Formula  Symmetry  System  Method  Remark  Result  expt.
ZnAlPSe  R3m  -  DFT (r2SCAN)  -  theoretical smallest direct gap 2.640 eV  -
Ca₂AsI  No. 156  -  GW (G₀W₀@PBE)  -  theoretical smallest direct gap 3.039 eV  -
β-BeO  -  (001) in-plane biaxial strain of +1%  PBE0@PBE  -  theoretical smallest direct gap 9.682 eV  unstrained BeO (wurtzite, P63mc): band gap = 10.63 eV (77 K, direct)
C6H8N3O5Re  P-1  at 4 GPa  vdW-DF-cx  -  theoretical smallest direct gap 3.146 eV  -
Bi₂Y₂Te₃S₃  No. 6  -  sX-LDA  -  theoretical smallest direct gap 0.958 eV  -
SrYAuSe₃  No. 63  -  optB88-vdW  -  theoretical smallest direct gap 1.319 eV  -
C4Cl2F6Te  C2/c  -  AM05  -  theoretical smallest direct gap 2.937 eV  -
chalcopyrite-type CuPN₂  -  ε_[001] = -1.6%, uniaxial  hybrid DFT (HSE06)  -  theoretical smallest direct gap 3.761 eV; median energy of the optical transitions 10.16 eV; energy relative to the unstrained cell 1.650 meV/atom; uniaxial stress, positive in tension -3.243 GPa  -
PbZrO3  R-3  -  MS1  -  theoretical smallest direct gap 3.830 eV  -
Ca₃SiO  No. 74  ε_[100] = +1%, uniaxial  GW (G₀W₀@r2SCAN)  -  theoretical smallest direct gap 0.926 eV  unstrained Ca3SiO (Imma): band gap = 0.87 eV (powder, diffuse reflectance)
H₈NC₃Cl  No. 14  -  DD-RSH-CAM  -  theoretical smallest direct gap 9.492 eV  -
InSe₂  No. 1  -  DD-r2SCANH  -  theoretical smallest direct gap 1.507 eV  -
Cu₂CdSiSe₂Te₂  No. 42  -  DFT (LDA)  doubtful: the gap is so narrow that the bands may be crossed or inverted  theoretical smallest direct gap 0.075 eV  -
Si3As4  P-43m  -3% uniaxial strain along [111]  DFT (LDA)  -  theoretical smallest direct gap 0.357 eV  -
Na6H4ClF  C2/m  -  evGW0@r2SCAN  -  theoretical smallest direct gap 7.101 eV  -
beta-MoSi2  P6222  -1% uniaxial strain along [11-20]  Hartree-Fock  -  theoretical smallest direct gap 5.945 eV  -
LaHI₂  No. 160  -  HSE06+D3(BJ)  -  theoretical smallest direct gap 3.943 eV; hole mass (harmonic mean over directions) 2.344 m_e  -
Ag₆GeSO₈  No. 141  shear strain of +3% between the [100] and [001] directions  hybrid DFT (HSE06)  -  theoretical smallest direct gap 0.792 eV  -
In₂Al₆AsPSb₆  No. 8  (001) in-plane biaxial strain of -4.5%  DFT (r2SCAN)  -  theoretical smallest direct gap 0.153 eV  -
InAl7P2As6  Pm  -  SCAN0  -  theoretical smallest direct gap 3.044 eV  -
M'-YTaO4  P2/c  +1.2% shear strain between [100] and [010]  hybrid DFT (HSE06)  -  theoretical smallest direct gap 6.148 eV; energy relative to the unstrained cell 0.406 meV/atom; shear stress 0.885 GPa  unstrained YTaO4 (C2/c): band gap = 5.0 eV (transmittance)
MgCd3S2Se2  R3m  +1% biaxial strain in the (0001) plane  hybrid DFT (HSE06)  -  theoretical smallest direct gap 1.308 eV; energy relative to the unstrained cell 1.462 meV/atom; mean in-plane stress, positive in tension 1.290 GPa  -
Au₂CuAsO₄  No. 1  -  B1WC  -  theoretical smallest direct gap 1.545 eV  -
BaTiAs₂O₈  No. 147  (0001) in-plane biaxial strain of +4.5%  DFT (r2SCAN)  -  theoretical smallest direct gap 3.125 eV  -
CH₇N₇O₄  No. 7  (001) in-plane biaxial strain of +1.5%  B3LYP  -  theoretical smallest direct gap 4.256 eV  -
BaAl2ZrO6  P4/mmm  -  HSEsol  -  theoretical smallest direct gap 3.526 eV  -
Pb4SnS5  R-3m  +2.25% shear strain between [11-20] and [1-100]  vdW-DF2  -  theoretical smallest direct gap 0.400 eV  -
Zn₃S₂Se  No. 186  at 2 gigapascals  hybrid DFT (HSE06)  -  theoretical smallest direct gap 2.961 eV  -
perovskite KZnF₃  -  (110) in-plane biaxial strain of +2.4%  GW (G₀W₀@PBE)  -  theoretical smallest direct gap 8.735 eV  -
HgZn₄SeTe₄  No. 8  at 4.5 gigapascals  hybrid DFT (HSE06)  -  theoretical smallest direct gap 1.641 eV  -
ScAgSe2  P-421m  on the lattice of TmAgSe2  hybrid DFT (HSE06)  -  theoretical smallest direct gap 1.504 eV  -
Ge2Te5  C2/m  -  evGW0@r2SCAN  -  theoretical smallest direct gap 0.689 eV  -